We ran r²SCAN+U+rVV10 on Al1 Cr1 F6 [Fm3̄m, No. 225] and found that its magnetic moment is 0.0 Bohr magnetons per atom. We ran r2SCAN on Ba1 Cr3 O6 [C2/m, No. 12] and found that its D_calc is 4.71 g/cm^3, its decomposition energy (negative if stable) is 14 meV/atom, its E_coh is 5.50 eV/atom and its DOS(E_F) is 0.15 per eV per atom. We ran r²SCAN+rVV10 on Ac1 Cl6 Cs2 Cu1 [Fm3̄m, No. 225] and found that its bulk modulus B_0 is 32 GPa. When LiCaRh2In2 [P21/m] is calculated with r2SCAN, the ΔH_f is -0.4 eV/atom. When Ta4W3Os2 [C2/m] is calculated with PBE, the magnetic moment is 0.0 Bohr magnetons per atom. When Cs1 N3 Zr2 [I4/mmm, No. 139] is calculated with r2SCAN, the volume is 17 A^3/atom. We ran PBE on LaNiSb [P63/mmc] and found that its volume is 24 A^3/atom. When Rh1 Sc3 Si3 [C2/m, No. 12] is calculated with r2SCAN, the D_calc is 4.40 g/cm^3, the decomposition energy (negative if stable) is 18 meV/atom, the E_coh is 5.50 eV/atom and the DOS(E_F) is 0.48 per eV per atom. We ran r²SCAN+U on ZnCrF4 [P21/c] and found that its volume is 12 A^3/atom. When C2 Lu3 O2 Tm1 [R3̄m, No. 166] is calculated with r2SCAN, the D_calc is 11.02 g/cm^3, the decomposition energy (negative if stable) is 5 meV/atom and the DOS(E_F) is 0.02 per eV per atom. When Ba2 Co2 O5 [Ima2, No. 46] is calculated with r²SCAN+U, the ΔH_f is -2.0 eV/atom. We ran PBE on Cu1 Ge4 K1 Na2 [Pmmn, No. 59] and found that its D_calc is 3.59 g/cm^3 and its E_coh is 2.86 eV/atom. When F1 Sb1 Th1 [P4/nmm, No. 129] is calculated with r2SCAN, the ΔH_f is -2.3 eV/atom. When Cd2 Sr1 [Imma, No. 74] is calculated with r2SCAN, the ΔH_f is -0.4 eV/atom. When EuPdTl2 (Cmcm) is measured, the volume is 24.55 Å³/atom (diffraction). When EuPdTl2 [Cmcm] is calculated with r2SCAN, the volume is 25 A^3/atom. In the lab, Bi2Se3 (R-3m) shows a formation enthalpy of -139.6 kJ/mol (powder, 298 K, EMF of concentration cells). We ran r²SCAN+D3 on orthorhombic Bi2Se3 [Pnma] and found that its ΔH_f is -0.4 eV/atom. When TaMoS [P4/nmm] is calculated with PBE, the magnetic moment is 0.0 Bohr magnetons per atom. When O6 Pb3 W1 [P1, No. 1] is calculated with r2SCAN, the D_calc is 9.19 g/cm^3 and the E_coh is 5.07 eV/atom. We ran r2SCAN on Fe2 Rh1 V1 [F4̄3m, No. 216] and found that its volume is 13 A^3/atom. We ran r2SCAN on Fe3 Ga1 O6 [Pc, No. 7] and found that its maximum altermagnetic spin splitting is 0.19 eV, its mean altermagnetic band splitting is 0.043 eV and its stabilization energy of the best altermagnetic state over the best non-altermagnetic state is 20.7 meV per magnetic atom. We ran PBE on Gd4 N2 O3 [Cm, No. 8] and found that its volume is 17 A^3/atom. We ran r²SCAN+rVV10 on sodium manganese dioxide [Cmcm, No. 63] and found that its magnetic moment is 0.0 Bohr magnetons per atom. When Ba2 Bi1 O6 Pm1 [C2/m, No. 12] is calculated with r2SCAN, the ΔH_f is -2.6 eV/atom. When C₂SbH₆Cl [P2₁/m, No. 11] is calculated with r²SCAN+rVV10, the ΔH_f is -0.2 eV/atom.